| compound | space group | system | experiment | functional | remark | result |
|---|---|---|---|---|---|---|
| Ga6As5Sb | R3 | - | - | PBEsol | - | unit cell dimension a 7.004 Å; unit-cell parameter c 20.00 Å |
| Al$_{2}$Ga$_{2}$P$_{3}$As | R3m | - | - | PBE | - | unit cell dimension a 3.934 Å; unit-cell parameter c 38.54 Å; density ρ 3.483 g/cm^3; mean nearest-neighbour distance 2.393 Å; minimum nearest-neighbour distance 2.380 Å |
| PbAgLaSb | P4/nmm | Cd$_{\mathrm{Ag}}$ center, 1-in-8 replacement | - | PBE | - | unit cell dimension a 4.664 Å; unit-cell parameter c 10.18 Å; mean dopant-site bond length (CN = 12) 3.270 Å; relative change in mean atomic volume 0.427 % |
| ZnCr2O4 | Fd-3m | - | a = 8.33 Å (295 K, powder X-ray diffraction) | PBEsol | not the ground state | unit cell dimension a 8.310 Å |
| Al3BP4 | P-43m | - | - | PBEsol | - | unit cell dimension a 5.241 Å; density ρ 2.488 g/cm^3; mean nearest-neighbour distance 2.161 Å; B–neighbour distance averaged over the 4 closest atoms 2.045 Å |
| WMoAgAl₅ | P4/mmm, No. 123 | Mg dopant on an Ag site, 1 in 4 | - | LDA | - | unit cell dimension a 3.810 Å; unit-cell parameter c 8.213 Å; mean dopant-site bond length (CN = 12) 2.736 Å; relative change in mean atomic volume -0.249 % |
| AlNaGe | P4/nmm | Hf$_{\mathrm{Na}}$ center, x_Hf = 25% | - | PBEsol | - | unit cell dimension a 4.146 Å; unit-cell parameter c 6.898 Å; mean dopant-site bond length (CN = 13) 3.189 Å; relative change in mean atomic volume -6.654 % |
| GeSi5 | P-3m1 | Sb substituting for Ge, 1 in 6 | - | PBE | - | unit cell dimension a 3.911 Å; unit-cell parameter c 19.21 Å; mean dopant-site bond length (CN = 4) 2.584 Å; relative change in mean atomic volume 0.922 % |
| W2S3Se | P-3m1 | - | - | r2SCAN+D3(BJ) | - | unit cell dimension a 3.200 Å; unit-cell parameter c 25.15 Å |
| WTaS$_{4}$ | Cm | - | - | PBE+D3(BJ) | - | unit cell dimension a 12.04 Å; unit-cell parameter b 3.227 Å; unit-cell parameter c 11.21 Å; density ρ 7.610 g/cm^3; mean nearest-neighbour distance 2.427 Å; β (conventional cell) 99.03 degrees |
| Mo$_{4}$SSe$_{7}$ | Pm | - | - | rev-vdW-DF2 | - | unit cell dimension a 5.688 Å; unit-cell parameter b 3.285 Å; unit-cell parameter c 12.95 Å |
| AlGaInAs$_{3}$ | Pmm2 | - | - | LDA | - | unit cell dimension a 4.070 Å; unit-cell parameter b 12.21 Å; unit-cell parameter c 5.750 Å |
| GaAlAsSb | Pmm2 | - | - | PBEsol | - | unit cell dimension a 4.179 Å; unit-cell parameter b 4.180 Å; unit-cell parameter c 5.905 Å |
| TiNbB2 | Pmn21 | - | - | PBE | - | unit cell dimension a 3.092 Å; unit-cell parameter b 6.150 Å; unit-cell parameter c 4.666 Å; density ρ 6.078 g/cm^3; mean nearest-neighbour distance 2.103 Å; minimum nearest-neighbour distance 1.824 Å |
| orthorhombic TiBaO$_{3}$ | - | at a (001) biaxial strain of +1% | TiBaO3 (Amm2): a = 3.99, b = 5.669, c = 5.682 Å (diffraction, on the paper's own axes) | LDA | - | unit cell dimension a 3.974 Å; unit-cell parameter b 5.661 Å; unit-cell parameter c 5.585 Å |
| CuPt-ordered GaInP$_{2}$ | R3m | Si$_{\mathrm{P}}$ center (next to 1 P), 1-in-14 replacement | - | PBEsol | - | unit cell dimension a 3.967 Å; unit-cell parameter c 20.11 Å; mean separation between the doped site and its nearest neighbour (NN) 2.230 Å; relative change in mean atomic volume 0.315 % |